DFT results

formula & symmetry & system & theory & cell volume per atom [A^3/atom] & observed \\
\hline
TiPbO$_3$ & R3m & +1% uniaxial strain along [0001] & PBEsol & 12.4 & unstrained TiPbO3 (P4mm): volume = 12.62 Å³/atom (298 K, diffraction) \\